First-principles data

hybrid DFT (HSE06) gives Ta2NbO8 [C2] a theoretical band-gap energy of 3.73 eV.
DFT (r2SCAN) gives Y2VMnC3 [Cm] a volume per atom of 14.0 Å^3/atom.
r²SCAN+U gives Y2CuO4 [I4/mmm] a K_0 of 160 GPa.
DFT (r2SCAN) predicts that AlB [P2/m] has a volume per atom of 10.8 Å^3/atom.
diffusion Monte Carlo on cohesion (with LDA's fixed nodes, against r²SCAN) gives SrSc2O4 [Cmcm] a ΔE_coh (DMC − DFT) of -0.04 eV/atom.
r²SCAN+rVV10 gives Hf2SnO6 [P2_1/c] a calculated density of 9.09 g/cm^3 and a formation energy ΔE_cp relative to the most competing phases of 41 meV atom⁻¹.
DFT (r2SCAN) gives Cs2FeH8 [I-42m] a magnetic moment per atom of 0.00 Bohr magnetons per atom.
r²SCAN+rVV10 gives the (001) surface of C16TeS2 [P-1] a WF of 4.29 eV.
DFT (r2SCAN) gives Li7O2 [P-3m1] a calculated density of 1.05 g/cm^3, a formation energy ΔE_cp relative to the most competing phases of 120 meV atom⁻¹, a cohesion energy of 3.06 eV/atom and a density of states at the Fermi level of 0.18 per eV per atom.
DFT (r2SCAN) gives Sn5Si [P63/mcm] a volume per atom of 32.3 Å^3/atom.
DFT (r2SCAN) gives Sr4S3 [P-3m1] a magnetic moment per atom of 0.00 Bohr magnetons per atom.
DFT (r2SCAN) predicts that Ni2Pd4Cu3 [C2/m] has a volume per atom of 13.0 Å^3/atom.
r²SCAN+rVV10 predicts that a (001) slab of NaOH·H2O [C2/m] (remark: perhaps lowered by a distortion) has a surface energy of 0.29 J m-2.
DFT (r2SCAN) gives Ti3Pd8Zn2Sn3 [Pm-3m] a K_0 of 155 GPa.
DFT (r2SCAN) predicts that MgInSi [P-1] has a magnetic moment per atom of 0.00 Bohr magnetons per atom.
DFT (r2SCAN) gives LaCu2Au4 [P2_12_12_1] a volume per atom of 18.4 Å^3/atom.
r²SCAN+rVV10 gives Sc2GeSe4 [Fd-3m] a magnetic moment per atom of 0.00 Bohr magnetons per atom.
optB86b-vdW gives CO2 [C2] an enthalpy of formation of -1.13 eV/atom.
DFT (r2SCAN) gives Sr2CuNiCoFeN4 [P-1] a calculated density of 5.23 g/cm^3, a formation energy ΔE_cp relative to the most competing phases of 121 meV atom⁻¹ and a cohesion energy of 4.39 eV/atom.
DFT-PBEsol predicts that Nb5Ga3 [I4/mcm] has a volume per atom of 16.4 Å^3/atom. As measured, Nb5Ga3 (I4/mcm) has a volume of 16.78 Å³/atom (diffraction).
HSEsol gives Cs2Au2HgBi2 [C2/m] a magnetic moment per atom of 0.00 Bohr magnetons per atom.
DFT (r2SCAN) predicts that Ir(NO2)3 [R3] has a volume per atom of 11.5 Å^3/atom.
DFT (r2SCAN) predicts that Ba2Sm2Zn2MnFeO10 [P-4m2] (remark: 4f moments left out) has a maximum local magnetic moment of 3.63 Bohr magnetons, a J_s of 0.00 T and a FM stabilisation energy against the most favourable competing order of -82.5 meV per magnetic atom.
DFT (r2SCAN) predicts that Co3Ru [P6_3/mmc] has an enthalpy of formation of 0.17 eV/atom.
DFT (r2SCAN) predicts that a (101) slab of orthorhombic CaSnO3 has a surface energy of 1.44 J m-2.
DFT (r2SCAN) gives Th3TlC [Pm-3m] a magnetic moment per atom of 0.00 Bohr magnetons per atom.
DFT (r2SCAN) gives Ir2MnSn [Pmmm] a volume per atom of 15.4 Å^3/atom.
DFT (r2SCAN) gives the (10-12) surface of Sc2Au4ZnAl [P-3m1] a surface energy of 1.38 J m-2.
DFT (r2SCAN) predicts that Sc2GaO4 [C2/m] has a theoretical band-gap energy of 2.99 eV.
r²SCAN+rVV10 predicts that Y2Cr2S5 [Pbam] has an enthalpy of formation of -1.67 eV/atom.
DFT (r2SCAN) predicts that ZrMo2N4 [Immm] has a magnetic moment per atom of 0.00 Bohr magnetons per atom.
PET-OMat, harmonic, on a structure that the potential relaxed and DFT didn't predicts that Sc2HfSi [P4_2/n] has a lowest zone-center optical phonon frequency (MLIP, imaginary shown as negative) of -6 cm-1, a highest zone-centre mode wavenumber from an ML force field neglecting LO/TO splitting of 314 cm-1, a lowest phonon frequency at cell-doubling wavevectors from a machine-learning potential (negative if imaginary) of 12 cm-1, a frequency of the most unstable phonon mode with a machine-learned interatomic potential (negative, or 0 if all modes are stable) of -6 cm-1 and a highest phonon wavenumber calculated with a machine-learning force field of 315 cm-1.